Simulation summary

Q: What does GGA-PBEsol give for PtU [Cmcm] (remark: doubtful: this method may have relaxed the cell to another structure than the given one)?
A: The a is 4.429 angstrom, the b is 9.185 angstrom, the lattice parameter c is 3.973 angstrom, the density is 17.80 g cm⁻³, the average distance from each atom to its closest neighbor is 2.619 angstrom and the closest atom–atom distance is 2.619 angstrom.
When PtU (Cmcm) is measured, a = 3.703, b = 10.792, c = 4.391 Å (diffraction, on the paper's own axes).

Task: estimate the r²SCAN result for substitutional selenium on the oxygen site (site 1 of 2) in Rh4BaO8 [R-3m] (1/16 substitution).
Answer: a 6.159 angstrom, lattice parameter c 18.23 angstrom, average distance from the dopant site to its 3 nearest neighbors 2.450 angstrom and per-atom volume change ΔV/V_0 0.613 %